Within HSE06 hybrid DFT, Al$_{4}$Mg$_{2}$Mn$_{2}$Mo$_{3}$O$_{16}$ (P6$_{3}$mc) is found to have an atomic volume of 10 Å³/atom. Within r2SCAN meta-GGA, half-Heusler PtSnZr is found to have an atomic volume of 22 Å³/atom. Within r2SCAN meta-GGA, BiNa$_{3}$Sb$_{2}$Se$_{6}$ (P-1) is found to have an atomic volume of 27 Å³/atom. BiSb$_{2}$Sc$_{3}$ (P-3m1) was studied in r2SCAN meta-GGA, where its atomic volume equals 26 Å³/atom. Within HSE06 hybrid DFT, CsSiTe$_{4}$TlZn (C2/c) is found to have an atomic volume of 39 Å³/atom. GaNb$_{2}$Ti (Ama2) was studied in r2SCAN meta-GGA, where its atomic volume equals 17 Å³/atom. Within r2SCAN+rVV10, Zn3In8Sn3N14 (P21) is found to have an atomic volume of 15 Å³/atom. Hg5SeS4 (P3m1) was studied in r2SCAN+rVV10, where its atomic volume equals 26 Å³/atom. Within vdW-DF-cx, Cu$_{4}$Sn (R-3m) is found to have an atomic volume of 13 Å³/atom. scandium aluminate (R3m) was studied in HSEsol, where its atomic volume equals 10 Å³/atom. Experiment gives ScAlO3 (Pnma) a volume of 9.30 Å³/atom (diffraction). F$_{6}$InP (Pa-3) was studied in r2SCAN+rVV10, where its atomic volume equals 14 Å³/atom. Within GGA-PBEsol, LiNiPdSb (P4/nmm) is found to have an atomic volume of 14 Å³/atom. Cl$_{2}$Hg$_{2}$In$_{4}$O$_{2}$S$_{4}$Se (P1) was studied in r2SCAN+rVV10, where its atomic volume equals 24 Å³/atom. Hg$_{3}$S$_{4}$Zn (I-42m) was studied in r2SCAN+rVV10, where its atomic volume equals 24 Å³/atom. HfLu$_{3}$N$_{4}$ (Pm-3m) was studied in r2SCAN meta-GGA, where its atomic volume equals 13 Å³/atom. F$_{3}$RhSn$_{3}$ (R-3c) was studied in r2SCAN+rVV10, where its atomic volume equals 19 Å³/atom.